When Ti3MgO6 (R-3) is calculated with r2SCAN+U, the volume is 10.9 Å³/atom.
When TaMnO4 (P-1) is calculated with r2SCAN+U, the computed least direct gap is 1.36 eV.
We ran DFT (r2SCAN) on the (11-20) face of RhFeCa3O6 (R-3c) and found that its ionization potential is 3.09 eV.
We ran DFT (r2SCAN) on Ni4La3Si4 (Immm) and found that its formation energy is -0.76 eV/atom.
When sodium monosilicide (C2/c) is calculated with diffusion Monte Carlo on cohesion (with LDA's fixed nodes), the cohesive energy by diffusion Monte Carlo is 2.91 eV per atom.
We ran DFT (r2SCAN) on Mn12Fe17 (I-43m) and found that its bulk modulus is 115 GPa.
When C54 TiSi2 (Fddd) is calculated with DFT (r2SCAN), the formation energy is -0.52 eV/atom. As measured, it has a formation enthalpy of -160 kJ/mol, or -0.554 eV/atom (mass spectrometry).
When Co5MoTi6 (P4/mmm) is calculated with DFT (r2SCAN), the formation energy is -0.34 eV/atom.